Calculated properties

According to rSCAN, the calcium magnesium rhodium oxide Ca2MgRhO6 (R-3) (remark: not the ground state) has a magnetization M of 0.30 μB per atom.
According to MS1, the Cr-Pt-Sn compound CrPt6Sn (P4/mmm) has a magnetization M of 0.37 μB per atom.
At the r2SCAN+rVV10 level, the barium chromium niobium oxide Ba2CrNbO6 (Fm-3m) ([111] axis strained uniaxially by +1.6%) (remark: not the ground state) shows a magnetization M of 0.30 μB per atom.
At the r2SCAN+D3(BJ) level, 2H-Te2V (constrained to the TaTe2 lattice) shows a magnetization M of 0.34 μB per atom.
According to MS1, C2Cr2Hf3N3 (I4mm) has a magnetization M of 0.56 μB per atom.
At the rVV10 level, C14H16Cu2N8S4 (P-1) (P = 1.5 GPa) shows a magnetization M of 0.05 μB per atom.
According to r2SCAN+D3(BJ)-ATM, the scandium silver copper fluoride ScAgCu2F8 (I-4) (biaxial ε∥ = +3.6%, (001) plane) has a magnetization M of 0.17 μB per atom.
According to GGA-PBEsol, the Hf-Fe-Rh compound Hf3FeRh2 (P4/mmm) (biaxial ε∥ = -1.2%, (001) plane) (remark: doubtful) has a magnetization M of 0.02 μB per atom.
At the GGA-PBEsol level, L10 FeNi ([001] axis strained uniaxially by -1.2%) shows a magnetization M of 1.61 μB per atom. Measurements on unstrained FeNi (alloy, Fm-3m) find a saturation moment per atom of 1.64 μB (magnetic induction).
According to mBJ, double perovskite NiO6Sr2W (I4/m) ([001] axis strained uniaxially by -2%) has a magnetization M of 0.20 μB per atom.
According to r²SCAN, the La-Co-Zn compound LaCoZn3 (Pm-3m) (P = 15 GPa) has a magnetization M of 0.12 μB per atom.
At the r2SCAN+D3(BJ) level, V3Se4Te2 (P3m1) (spins ferromagnetic) shows a magnetization M of 0.35 μB per atom.